First-principles data

At the PET-OMAD-S (machine-learned potential) level, InAlN<sub>2</sub> (No. 166) (shear strain of +1.12% between the [1-100] and [0001] directions) shows a ΔE vs. the undeformed cell of 0.481 meV/atom and a shear component of the stress tensor of 1.342 GPa. According to r2SCAN, fcc palladium ((001) plane strained biaxially by +1.5%) has a bulk resistivity at room temperature of 9.9 micro-ohm cm. In experiments on unstrained Pd (Fm-3m), the resistivity is 10.8 μΩ cm (293 K). According to PBEsol, TaMoN<sub>2</sub> (No. 187) has a density of states within about 0.2 eV of the Fermi energy of 0.370 states/eV per atom, a modulus of rigidity (Hill average) of 239.8 GPa, a polycrystalline Young's modulus (Hill) of 590.1 GPa, a C11 of 598.8 GPa, a C12 of 236.5 GPa and a C13 of 198.3 GPa. According to HSE06@PBE, KMgAs (No. 129) has a theoretical E<sub>g</sub>^dir of 2.007 eV. At the PBEsol level, wurtzite magnesium telluride shows a crystal density of 3.775 g cm⁻³, a mean distance to the closest neighbouring atom of 2.788 Å, an a of 4.562 Å, a lattice parameter c of 7.413 Å and an average of the 4 shortest interatomic distances from the Mg site of 2.789 Å. In the lab, MgTe (P63mc) shows a density of 3.86 g/cm³ (hexagonal) and a = 4.54, c = 7.39 Å (wurtzite, 298 K). According to HSE06@PBE, MgZnO<sub>2</sub> (No. 123) has a theoretical energy band gap of 3.48 eV. In experiments on MgZnO2 (alloy, P63mc), the band gap is 4.5 eV (film). According to PBE, antifluorite rubidium sulfide (+1.6% biaxial (001) strain at constant perpendicular cell length) has a theoretical energy band gap of 2.04 eV. According to PBE, L12 Pt3Ag (Pm-3m) has a lowest zone-center optical phonon frequency (negative if imaginary) of 116.6 1/cm. At the r2SCAN level, TiWPtCu (P4mm) shows a cell volume per atom of 14.8 A^3/atom. At the LDA level, Ge<sub>2</sub>SiC (No. 115) shows a density of states within about 0.2 eV of the Fermi energy of 0.061 states/eV per atom. According to PBEsol, LuRh3B (Pm-3m) (remark: without LO-TO splitting) has a top zone-centre optical mode of 567 1/cm. According to PBEsol, delta-Al<sub>3</sub>Ni<sub>2</sub> (No. 164) (+3% [0001] uniaxial strain, lateral dimensions fixed) has a bulk resistivity at room temperature of 5.6 micro-ohm cm.